TiWSi4 (space group Amm2), +2% uniaxial strain along [100], other dimensions held by PBEsol => average DOS within approximately ±0.2 eV of the Fermi level 0.525 states/eV per atom, strain-induced change in total energy 4.052 meV per atom, uniaxial stress (+ tensile, − compressive) 4.726 GPa
monoclinic Si2GeO6 (space group C2, no. 5), +2.4% biaxial strain parallel to (001) by GW (G0W0@PBE) => computed Eg^dir 8.144 eV
wurtzite GaN (space group P63mc) by PBEsol => computed Eg^dir 1.875 eV; vs experiment: band gap 3.39 eV (300 K)
PbS, two-dimensional (2D) nanosheet by TPSS => computed Eg^dir 1.745 eV
monoclinic Ta2PdS6 (space group C2/m, no. 12) by rev-vdW-DF2 => average DOS within approximately ±0.2 eV of the Fermi level 0.135 states/eV per atom
tetragonal InVO4 (space group I41/a, no. 88) by B3LYP => computed Eg^dir 3.469 eV
B1 ScN by PBE (remark: without LO-TO splitting) => highest phonon wavenumber at q = 0 (without LO–TO splitting) 286 cm-1; vs experiment: ScN (Fm-3m): highest zone-centre phonon 340.7 cm⁻¹ (film, spectroscopic ellipsometry)
CdCl2-type NiCl2, +1% biaxial strain parallel to (0001) by LDA => volume per atom 18.0 Å^3/atom; vs experiment: unstrained NiCl2 (R-3m): volume 20.31 Å³/atom (diffraction)
orthorhombic HfPtAl2 (space group Pmc21, no. 26) by PBEsol => volume per atom 16.5 Å^3/atom
Sn2C (space group Imma) by PBE => volume per atom 21.8 Å^3/atom
monoclinic Cd3Zn3STe5 (space group Cm, no. 8), -0.5% biaxial strain parallel to (001) by LDA => electron effective mass m* 0.08 m_e
tetragonal Ge3Si7 (space group I-4m2, no. 119) by PBEsol => hole eff. mass (directional harmonic avg.) 0.185 m_e
M'-YTaO4 (space group P2/c, no. 13), -0.75% biaxial strain parallel to (001) by GLLB-SC => computed Eg^dir 6.986 eV; vs experiment: unstrained YTaO4 (C2/c): band gap 5.0 eV (transmittance)
tetragonal CuMgO2 (space group P4/mmm, no. 123) by PBE (remark: doubtful: it includes the strain energy of another functional's geometry) => enthalpy of formation -1.21 eV atom⁻¹
trigonal TaMoCN (space group P3m1, no. 156), [0001]–[1-100] shear strain: +1.2% by PBE => average DOS within approximately ±0.2 eV of the Fermi level 0.278 states/eV per atom, average band velocity magnitude at EF 3.537 10⁵ m/s, strain-induced change in total energy 1.202 meV per atom, tangential stress 2.986 GPa
tetragonal Hf2CN (space group P4/mmm, no. 123), (001) in-plane biaxial strain of -2.4%, no out-of-plane cell relaxation by PET-MAD-S 1.6 (machine-learned potential) (remark: without LO-TO splitting) => highest phonon wavenumber at q = 0 (without LO–TO splitting) 568 cm-1
orthorhombic CoNiGe2 (space group Pmc21, no. 26) by LDA (remark: doubtful: it includes the strain energy of another functional's geometry) => enthalpy of formation -0.38 eV atom⁻¹
monoclinic Na3BiNi2O6 (space group C2/m, no. 12) by r2SCAN => max. atomic spin moment ms 1.660 μ_B; vs experiment: ordered moment 2.16 μB (for Ni, 2 K, saturation magnetisation per Ni above 8.3 T)
tetragonal LuPb2AsSe6 (space group P4/mmm, no. 123) by PBEsol => enthalpy of formation -0.29 eV atom⁻¹
fluorite-type Al2Cu, at a pressure of 5 GPa by PBE => volume per atom 15.6 Å^3/atom; vs experiment: Al2Cu (I4/mcm) at ambient pressure: volume 14.96 Å³/atom (diffraction)
high quartz (SiO2), +2% axial strain in the [0001] direction by PBEsol => volume per atom 13.9 Å^3/atom; vs experiment: unstrained SiO2 (P6222): volume 13.23 Å³/atom (diffraction)
monoclinic W4Se5Te3 (space group Cm, no. 8), +1.6% biaxial strain parallel to (100) by PBE+D3(BJ) => volume per atom 22.0 Å^3/atom
CuPt-ordered Ga2PAs (space group R3m) by PBE => bulk modulus K 68 GPa
Sn3Se5S, two-dimensional (2D) nanosheet, strained +3% along both in-plane axes by HSE06@PBE (remark: doubtful: the k-points may have missed a band edge, or a crossing of bands) => computed bandgap energy 1.71 eV
trigonal WSSe (space group P-3m1, no. 164) by PBE+D3(BJ) => volume per atom 18.6 Å^3/atom
tetragonal Rb2PtCl4 (space group P4/mmm, no. 123) by PBE0@PBE => computed bandgap energy 4.27 eV
monoclinic Ru2GeSi (space group P21, no. 4) by PET-OMAD-S (machine-learned potential) => volume per atom 13.5 Å^3/atom
orthorhombic Ag6AlSb (space group Pmm2, no. 25) by MACE-MPA-0 (machine-learned potential) => enthalpy of formation 0.00 eV atom⁻¹
trigonal Ge2Ga2Te5 (space group P-3m1, no. 164) by PBEsol (remark: doubtful) => average DOS within approximately ±0.2 eV of the Fermi level 0.356 states/eV per atom
GeSe, sheet by optB88-vdW (remark: doubtful: it relaxed to a cell whose proportions differ from the given one's by over 8%; without LO-TO splitting) => highest phonon wavenumber at q = 0 (without LO–TO splitting) 221 cm-1
tetragonal RhCuAl2 (space group P4/mmm, no. 123) by PBE => lowest q = 0 optical phonon frequency ν_opt (minus sign if imaginary) 123.6 cm-1
MoReS4, two-dimensional (2D) nanosheet, strained +6% along both in-plane axes by MS2 => work function Φ 4.77 eV